Q: What does DFT-LDA give for Zr3Rh2PdAlIn2 (Amm2) (+2% biaxial strain in the (001) plane)?
A: The average DOS within approximately ±0.2 eV of the Fermi level is 0.565 states/eV per atom.

Task: estimate the WC result for AuLiO4Sr2 (P4/mmm) (+2% biaxial strain parallel to (001), zero out-of-plane strain).
Answer: electron band mass 0.97 m₀

Task: estimate the hybrid DFT (HSE06) result for CrSb3Se6S2 (C2/m).
Answer: highest spin magnetic moment among all atomic sites 2.973 μ_B

Task: estimate the DFT (r2SCAN) result for O6Pb2ScTa (I4/m).
Answer: cell volume per atom 13.3 A^3/atom

Q: What does MACE-MPA-0 (machine-learned potential) give for In3Rh2Ru (P4/mmm)?
A: The cell volume per atom is 17.0 A^3/atom.

Q: What does DFT (PBEsol) give for SrAgAs (Immm)?
A: The cell volume per atom is 24.4 A^3/atom.
Measurements on SrAgAs (P63/mmc) find a volume of 24.55 Å³/atom (diffraction).

Q: What does DFT (PBEsol) give for Cu2DyGa2 (I4/mmm) (fixed DyCu2Si2 cell)?
A: The highest spin magnetic moment among all atomic sites is 4.725 μ_B.

Q: What does SevenNet-l3i5 (machine-learned potential) give for CdPbSTe (I-4m2) (remark: without LO-TO splitting)?
A: The ω_max(Γ) is 174 1/cm.

Task: estimate the SevenNet-0 (machine-learned potential) result for C5H4N2Se2 (P21/m) (remark: doubtful: it includes the strain energy of another functional's geometry).
Answer: formation energy per atom 0.03 eV/atom

Task: estimate the GFN1-xTB (tight binding) result for Pt8Cu (I4/mmm).
Answer: bulk elastic modulus 176 GPa

Q: What does DFT (PBEsol) give for In3B2SbAs4 (Imm2) (-3.6% uniaxial strain along [100])?
A: The average DOS within approximately ±0.2 eV of the Fermi level is 0.194 states/eV per atom and the σ_uniaxial (tensile > 0) is -2.822 GPa.

Task: estimate the GW (G0W0 from r2SCAN) result for Cs2F6FeNa (Fm-3m).
Answer: computed Eg 6.97 eV